| Crystal | Symmetry | Case | Theory | Remark | Result | measured |
|---|---|---|---|---|---|---|
| ZnS | P6₂22, no. 180 | - | r²SCAN+rVV10 | - | a-axis lattice thermal conductivity at 300 K (r2SCAN, phonon BTE) 8.09 W/m-K; b-axis κ_l at T = 300 K obtained by solving the BTE with the r²SCAN functional 8.09 W/m-K; κ_L,c(300 K) from DFT (r2SCAN) + phonon BTE 7.35 W/m-K; mean free path above which phonons carry half of the heat at 300 K (Boltzmann transport, r²SCAN) 151.6 nm; directionally averaged lattice thermal conductivity κ_l at 300 K for a monoisotopic composition (Peierls–Boltzmann equation, r2SCAN) 8.01 W/m-K; four-phonon (4ph) share of scattering among the phonons responsible for heat transport at 300 K from the Peierls–Boltzmann equation in r2SCAN 8.1 % | ZnS (F-43m): thermal conductivity 27 W/(m K) (300 K); ZnS (wurtzite, P63mc): thermal conductivity 27 W/(m K) (in the basal plane) |
| KDy(CO₃)₂ | C2/c, no. 15 | - | the Hubbard-I limit (on PBEsol, with multiplets scaled to measurement) | - | valency of the f-element ion within the Hubbard-I approximation 3; valence-band-to-f charge-transfer energy in the Hubbard-I approximation 5.3 eV | - |
| AgCdGaTe₃ | Cm, no. 8 | - | Boltzmann equation in the hybrid HSE06 | - | off-diagonal fraction κ_OD/κ_L at 300 K from phonon Boltzmann transport at the HSE06 level 3.00 %; lattice thermal conductivity anisotropy ratio κ_max/κ_min at 300 K (BTE, HSE06) 1.15; lattice contribution to the thermal conductivity at 300 K, minimized over direction (Boltzmann equation, HSE06 hybrid functional) 2.13 W/m-K; average phonon linewidth-to-frequency ratio at 300 K from the Boltzmann transport equation with HSE06 2.90 %; κ_l,avg (HSE06, T = 300 K) 2.3 W/m-K | - |
| AgCr(SO₄)₂ | C2/m, no. 12 | - | r²SCAN+U | - | highest Γ-point phonon frequency without LO–TO splitting 1276 1/cm; relative contribution of the strongest band to the total infrared intensity 33 %; I_IR of the most intense line 3274 km/mol per formula unit; summed intensity of all IR-active modes per unit volume 65.97 km/mol per Å³; frequency ω of the phonon with the highest infrared intensity 972 1/cm | - |
| monoclinic Li₂SnO₃ | C2/c, no. 15 | wavelength: 193, thickness: 2000, diameter: 50, bias: 3, gap: HSE06, bands: semilocal, hole mobility: 1, permittivity: 7.5, shift: 1 | AMSET (on r²SCAN's bands) | with an input set by hand | μ_n (photodiode) 59.4 cm2/V·s | - |
| Mg₅Cd₆ | Cmmm, no. 65 | (151) surface plane | r²SCAN | - | surface energy γ 0.65 J/m^2 | - |
| HfNbAs | Pnma | - | r²SCAN | - | magnetic moment 0.00 Bohr magnetons per atom | - |
| Sc2InS | R-3m | - | phonons alone in r²SCAN, at 300 K | - | conduction-electron mean free path at 300 K calculated with r2SCAN plus any correction for spin-orbit interaction 6.4 nm; phonon-limited electrical resistivity at 300 K (r2SCAN, including any spin-orbit correction) 28.35 μΩ·cm | - |
| TlTiTaO₅ | Pnma, no. 62 | - | r²SCANh, of the electrons alone, at long wavelengths | - | birefringence 0.087; optical index n 2.158 | - |
| cadmium thiogallate (CdGa₂S₄) | - | (110) surface plane | r²SCAN | - | surface energy γ 0.53 J/m^2 | - |
| EuMoO₄ | I4₁/a, no. 88 | - | r²SCAN+U | - | shear modulus 39 GPa; Young's modulus (Y) 101 GPa | - |
| ordered Ga₀.₂₅Al₀.₇₅N | Pm, no. 6 | - | r²SCAN with the gap of HSE06, with independent particles | - | extinction coefficient κ of the film at a wavelength of 365 nm 0.00; index of refraction of the film at 365 nm 2.16 | - |
| ordered Ta₀.₅Nb₀.₅O₂ | C2/m, no. 12 | - | perturbation theory (r²SCAN) | - | optical dielectric constant (AMSET input) 8.4 | - |
| 1T-RhTe₂ | - | - | r²SCAN+D4 | - | ΔH_f -0.44 eV atom⁻¹ | - |
| YSc2Te | Cmcm | (130) surface | r²SCAN+rVV10 | - | surface energy γ 1.15 J/m^2 | - |
| LiI | P6₃/mmc, no. 194 | - | r²SCAN+rVV10 | - | ΔH_f -1.36 eV atom⁻¹ | LiI (NaCl type, Fm-3m): formation enthalpy -271.1 kJ/mol (298 K) |
| schafarzikite-type MgSb₂O₄ | - | - | r²SCAN | - | ΔH_f -1.91 eV atom⁻¹ | - |
| Cu8GeS6 | Pmn21 | - | r²SCAN | - | incompressibility 70 GPa | - |
| Hf₂TiO₆ | Pbcn, no. 60 | - | r²SCANh | without LO-TO splitting | highest phonon wavenumber at q = 0 (without LO–TO splitting) 835 1/cm | - |
| NaHf₃N₄ | P6₃/mmc, no. 194 | - | r²SCAN | - | volume per atom 12.4 Å³ per atom | - |
| ScZrRhSi₂ | C2/m, no. 12 | - | r²SCAN | - | median-to-maximum ratio of the plasma frequencies along the three principal axes 0.92; solar absorptance of a flat surface 49 %; visible light transmission (VLT) at 10 nm film thickness 25 %; −Re(ε)/Im(ε) at a wavelength of 633 nm 0.00; reflectance (633 nm) 51 %; difference in reflectivity between polarization directions at a wavelength of 633 nm 3 points | - |
| Sc7Rh2Se2 | Imm2 | - | r²SCAN | - | incompressibility 89 GPa | - |
| matlockite (PbClF) | P4/nmm, no. 129 | - | r²SCAN+rVV10 | - | volume per atom 20.0 Å³ per atom | volume 20.31 Å³/atom (diffraction) |
| Sr₄In₂N | I4₁/amd, no. 141 | - | r²SCAN | - | ΔH_f -0.65 eV atom⁻¹ | - |
| LaPd₂Al₂ | P4/nmm, no. 129 | (100) surface plane | r²SCAN | - | E_vac − E_F 3.88 eV | - |
| NdGaSb₂ | I-42d, no. 122 | - | r²SCAN | - | ΔH_f -0.77 eV atom⁻¹ | - |
| YAg₃Se₃ | P-31m, no. 162 | - | HSE06 | - | computed bandgap energy 1.56 eV | - |
| B1 CaO | - | - | G₀W₀@r²SCAN | - | electron energy at the onset of rapid impact ionization from G0W0 10.72 eV; computed G0W0 quasiparticle gap used in the ionisation rate calculation 6.45 eV; onset energy of fast impact ionization for holes (G0W0) 15.4 eV; one-shot GW lifetime of electrons 15 eV above the bottom of the conduction band 1.20 fs | band gap 6.9 eV (rocksalt) |
| LaInO | P4/nmm, no. 129 | - | r²SCAN | - | ΔH_f -2.24 eV atom⁻¹ | - |
| Na₆CdI₈ | Fm-3m, no. 225 | (311) surface plane | r²SCAN | - | surface energy γ 0.21 J/m^2 | - |
| Ba2FeReO6 | Fm-3m | - | r²SCAN | - | volume per atom 13.1 Å³ per atom | - |
| chalcopyrite CuAlTe₂ | - | - | r²SCANh, of the electrons alone, at long wavelengths | - | birefringence 0.008; optical index n 2.798 | refractive index 3.3 (chalcopyrite) |